Calculated properties

Q: What does LDA give for AgTl (P4/mmm)?
A: The lowest optical phonon at the zone centre (negative if imaginary) is 81.54 cm⁻¹.

Task: estimate the HSE06 result for a sheet of ThTe2I2.
Answer: computed band gap 2.24 eV

Q: What does PET-OMat-S (machine-learned potential) give for CrFeRh₄Ge₂ (R-3m) (remark: without LO-TO splitting)?
A: The top optical phonon is 233 cm-1.

Q: What does WC give for PtCuSn₂ (P-3m1)?
A: The elastic Debye temperature is 227.0 K.

Q: What does r2SCAN give for Sr₂RuNbO₆ (C2/m)?
A: The net moment is 0.10 μB/atom.

Q: What does PBE give for NiSi₂ (Fm-3m) (ε = +2% along [111], all other strain components zero)?
A: The mean distance to the nearest neighbour is 2.367 Å, the shortest distance from Si to its first shell of neighbours is 2.367 Å and the longest distance from Si to its first shell of neighbours is 2.389 Å.

Q: What does PBE give for In3BP4 (R3m) (remark: doubtful)?
A: The density of states within about 0.2 eV of the Fermi level is 0.028 states/eV per atom.

Q: What does PBEsol give for CoZn₄O₅ (P3m1)?
A: The energy of formation is -1.21 eV/atom.

Task: estimate the HSE03 result for a sheet of FeI2 (+2.4% biaxial strain in its plane).
Answer: net moment 1.33 μB/atom

Q: What does PBEsol give for CdS (P3m1) (-3% biaxial strain in the (0001) plane)?
A: The mean electron mass is 0.11 m_e.
In experiments on unstrained CdS (wurtzite, P63mc), the electron mass is 0.205 m_e (single crystal, exciton magneto-absorption).

Q: What does PBE give for Zr₂Al₃C₄ (P6₃/mmc) (biaxially strained by +1% in the (11-20) plane)?
A: The strain normal to the (11-20) plane is -0.482 %.

Task: estimate the PBE+D3(BJ) result for TiSn₃S₈ (Pm).
Answer: lattice constant a 6.301 Å, lattice constant b 3.594 Å, lattice constant c 11.48 Å, density 4.219 g/cm³, mean distance to the nearest neighbour 2.519 Å and β of the conventional cell 90.55 °

Task: estimate the PBEsol result for a two-dimensional structure of CuCl.
Answer: electron affinity 3.98 eV

Task: estimate the BLYP result for PtFe (P4/mmm) (keeping the NiFe lattice).
Answer: net moment 1.25 μB/atom
When unstrained Fe0.5Pt0.5 (alloy, Fm-3m) is measured, the saturation moment per atom is 1.48 μB (4.2 K, magnetization).

Q: What does PBE+U give for Rb2Cd3NiF10 (P-1)?
A: The largest spin moment on one atom is 1.840 μB.

Task: estimate the LDA result for W₂S₃Te (P3m1) (-3.6% uniaxial strain parallel to [1-100]).
Answer: computed smallest direct gap 1.167 eV